Calculated properties

According to HSE06@PBE, Ca2HfSnO6 (Fm-3m) (on the lattice of Sr2HfSnO6) has a computed minimum direct band gap of 5.203 eV.
At the HSE06@PBE level, MoSnO5 (P21/m, #11) ((001) in-plane biaxial strain of +1.6%) shows a computed minimum direct band gap of 4.501 eV.
According to r2SCAN, ZnHgBa2O4 (P4/mmm, #123) ((001) plane strained biaxially by +2%, remaining dimensions unchanged) has a computed minimum direct band gap of 1.565 eV.
According to HSEsol, 4H-lead(II) iodide has a computed minimum direct band gap of 2.852 eV. As measured, PbI2 (P63mc) has a band gap of 2.46 eV (nanostructure, 6 nm, band-edge photoluminescence peak wavelength).